| compound | space group | case | experiment | theory | computed bandgap [eV] |
|---|---|---|---|---|---|
| CdHgTe$_2$ | R3m, #160 | (11$\bar{2}$0)-oriented surface, film 4.6 angstroms in thickness | - | DFT-HSE06 | 2.3 |
| CoNiSi$_2$ | Pmc2$_1$, #26 | (010)-oriented surface, film 17.2 angstroms in thickness | - | DFT-PBEsol | 0.0 |
| HgSe$_2$Zn | P3m1, #156 | (11$\bar{2}$0)-oriented surface, film 8.3 angstroms in thickness | - | DFT-HSE06 | 2.1 |
| orthorhombic perovskite cadmium metastannate | - | (001)-oriented surface, film 11.1 angstroms in thickness | bulk CdSnO3 (Pnma): optical gap 3.0 eV (at an unstated temperature) | DFT-PBE | 0.7 |